Computed values

According to PBEsol+D3(BJ), In on the Cd site in CdSnS3 (space group R-3, rhombohedral) (1 in 6) has a calculated gap between the highest occupied and lowest unoccupied levels of 0.000 eV.
At the PBE+D3(BJ) level, the zinc blende AlAs (110) surface (space group F-43m, cubic) (16.2 Å film) shows an ionisation energy of 5.3 eV. In the lab, AlAs (F-43m) shows an ionisation energy of 6 eV.
At the HSE06@PBE level, Ga3AlO6 (space group Cm, monoclinic) shows a calculated largest energy gap near the Fermi level of 4.200 eV and a calculated gap between the highest occupied and lowest unoccupied levels of 4.200 eV. In the lab, Al0.5Ga1.5O3 (alloy, monoclinic beta, C2/m) shows a band gap of 5.15 eV (film, XPS energy loss onset).
At the PBE level, Si on the Bi site in GaAlSbBi (space group P3m1, trigonal) (under +0.75% of biaxial strain in the (0001) plane (on the ordered crystal's own axes), 11.1% Si) shows a calculated gap between the highest occupied and lowest unoccupied levels of 0.000 eV.
At the PBEsol level, the NiAl2 (001) surface (space group Immm, orthorhombic) (8.0 Å film) shows an electron work function of 4.2 eV.
At the PBE+D3(BJ) level, a nanosheet of AgP2BiSe6 (space group R-3, rhombohedral) (2 layers) shows a mean nearest-neighbor separation of 2.338 Å, a vertical distance between the top and bottom atoms of 10.15 Å and a mean interlayer distance of 6.585 Å.
According to PBE+D3(BJ), a nanosheet of tetragonal Bi2Pd (4 layers) has a mean nearest-neighbor separation of 2.965 Å, a vertical distance between the top and bottom atoms of 22.95 Å and a mean interlayer distance of 6.449 Å.
According to PET-MAD-S 1.6 (machine-learned potential), W substituting for Nb in TaNbC2 (space group Pmma) (1 in 8) has a substitutional energy of 1.1 eV.
At the SevenNet-0 (machine-learned potential) level, a neutral Zn vacancy (site 2 of 3) in CdZn6O7 (space group C2/m, monoclinic) (42-atom cell, from the pure elements) shows a defect formation enthalpy ΔHf of 3.0 eV.
At the RPBE level, the 4H-SiC (10-10) surface (space group P63mc, hexagonal) (5.3 Å film, hydrogen-capped) shows an electron affinity χ of 1.8 eV.
At the optB88-vdW level, the InGaN2 (11-20) surface (space group R-3m, rhombohedral) (9.4 Å film) shows a calculated Eg of 0.0 eV. When In0.5Ga0.5N (alloy, wurtzite, P63mc) is measured, the band gap is 1.75 eV (film, 295 K, optical absorption).
According to PBE, sulvanite-type Cu3TaSe4 has a highest phonon frequency at q = 0 for the cell used in the calculation of 270.1 cm^-1.
According to PBE, the (11-20) surface of ScCuTe2 (space group P3m1) (4.2 Å film) has a surface energy σ of 0.3 J/m2.
At the PBEsol+D3(BJ) level, Se on a lattice site in P (space group Cmce, orthorhombic) (1 in 24) shows a density of states within about 0.4 eV of the Fermi energy of 0.186 states/eV per atom.
According to SevenNet-l3i5+D3(BJ) (machine-learned potential), Bi2Sb2Se3Te2S (space group Cm, monoclinic) has a polycrystalline shear modulus in the Voigt-Reuss-Hill approximation of 15.83 GPa, a polycrystalline Young's modulus (Hill) of 41.76 GPa, a highest phonon frequency at q = 0 for the cell used in the calculation of 224.3 cm^-1 and an energy of mixing ΔE_mix (reference states: Bi2Sb2Se3Te3 and Bi2Sb2Se3S3, both in space group Cm) of 10.81 meV atom⁻¹.
At the PBEsol level, Co2NiRuSi8 (space group I4/mmm, tetragonal) shows a formation energy per atom of -0.5 eV per atom.
According to r2SCAN+SOC, the TiMoRe2 (110) surface (space group Fm-3m, cubic) (4.4 Å film) (remark: doubtful: it includes the strain energy of another functional's geometry) has a surface energy σ of 3.0 J/m2.
According to PET-MAD-S 1.6 (machine-learned potential), Ta2Ga3 (space group P4/m, tetragonal) (remark: without LO-TO splitting) has an ω_max(Γ) of 238 cm^-1.
According to PBEsol, a neutral Ta vacancy (next to 6 Si, 2 Ta and 4 W) in Ta2WTiSi4 (space group Pmm2, orthorhombic) (32-atom cell, from the pure elements) has a defect formation enthalpy ΔHf of 2.3 eV.
At the PW91 level, the ZnHgSSe (11-20) surface (space group R3m, rhombohedral) (4.1 Å film) shows an ionisation energy of 5.7 eV.
At the PBE level, a neutral Mg vacancy (site 2 of 3) in MgZnO2 (space group Cm, monoclinic) (36-atom cell) shows a calculated largest energy gap near the Fermi level of 1.924 eV and a calculated gap between the highest occupied and lowest unoccupied levels of 0.000 eV. Experimentally, MgZnO2 (alloy, P63mc) has a band gap of 4.5 eV (film).
At the PBEsol+D3(BJ) level, a nanosheet of P-AuBr (3 layers) shows an ionisation energy of 5.3 eV.
According to PBEsol, a neutral Ir vacancy in Nb3Ir (space group Pm-3n) (32-atom cell, Nb-rich) has a defect formation enthalpy ΔHf of 3.5 eV.
According to PBE+D3(BJ), a nanosheet of TaZrS4 (space group P2/m, monoclinic) (2 layers) has a cleavage energy Ecl of 0.5 J/m2.
At the vdW-DF-C09 level, the Hf3TiC2N2 (110) surface (space group P4mm, tetragonal) (11.4 Å film) shows an electron work function of 3.0 eV.
At the LDA level, the CdHgZnTe3 (010) surface (space group Imm2, orthorhombic) (9.0 Å film) shows an electron affinity χ of 4.1 eV.
According to HSE06@PBE, a (11-20) film of CdZnTe2 (about 9 Å thick ({110} on the underlying cubic axes), with Se for the outermost Te) has a calculated min. direct gap of 2.194 eV.
According to PET-OMAD-S+D3(BJ) (machine-learned potential), Sn4Se7S (space group P3m1, trigonal) (remark: doubtful: it relaxed to a cell whose proportions differ from the given one's by over 8%) has a polycrystalline shear modulus in the Voigt-Reuss-Hill approximation of 20.90 GPa, a polycrystalline Young's modulus (Hill) of 54.57 GPa, a highest phonon frequency at q = 0 for the cell used in the calculation of 273.2 cm^-1, an energy of mixing ΔE_mix (reference states: SnS2 and SnSe2, both in space group P-3m1) of 4.194 meV atom⁻¹ and a ν (Hill average) of 0.306.
At the PBE0@PBE level, P on the Sb site in Na3SbO4 (space group P-43n, cubic) (1 in 4) shows a calculated largest energy gap near the Fermi level of 4.767 eV and a calculated gap between the highest occupied and lowest unoccupied levels of 4.767 eV.
At the MACE-MPA-0+D3(BJ) (machine-learned potential) level, KLiBi2O6 (space group R32) shows a highest phonon frequency at q = 0 for the cell used in the calculation of 673.9 cm^-1.
At the LDA level, MoGeSi (space group Pmn21) shows a density of states within about 0.4 eV of the Fermi energy of 0.123 states/eV per atom.
According to PET-OMat-S+D3(BJ) (machine-learned potential), scheelite (CaWO4) has a volume of 13 A^3/atom. Measurements on it find a volume of 13.04 Å³/atom (298 K, diffraction).